Calculated properties

Task: estimate the HSE06 hybrid DFT result for KS₂Sb (C2/c).
Answer: computed minimum direct energy gap 2.33 eV and computed fundamental gap including spin–orbit effects 2.23 eV
Measurements on it find a band gap of 1.67 eV (polycrystal, 300 K, database entry flagged as not calculated).

Task: estimate the r2SCAN meta-GGA result for a (331)-oriented surface of Ru₂Th (Fd3̄m).
Answer: work function Φ 3.5 eV

Q: What does r2SCAN meta-GGA give for a (001)-oriented surface of Ag₂CdO₄Si (I4̄)?
A: The surface energy is 0.6 J m-2.

Q: What does r2SCAN+rVV10 give for ZrS2Br2 (C2/m)?
A: The ρ_calc is 3.97 g/cc, the formation energy with respect to competing phases is -8 meV/atom and the atomization energy per atom is 4.39 eV atom⁻¹.

Task: estimate the r2SCAN meta-GGA result for Dy₂GePd (P2₁/m).
Answer: cell volume per atom 23 Å³ per atom

Q: What does r2SCAN+U give for BaDy₂NiO₅ (Immm)?
A: The ρ_calc is 8.12 g/cc and the formation energy with respect to competing phases is 5 meV/atom.

Q: What does r2SCAN meta-GGA give for BaNiSn3 (I4mm)?
A: The B_0 is 62 GPa.

Task: estimate the r2SCANh result for Mn₅O₈ (C2/m).
Answer: net spin moment 0.0 μB/atom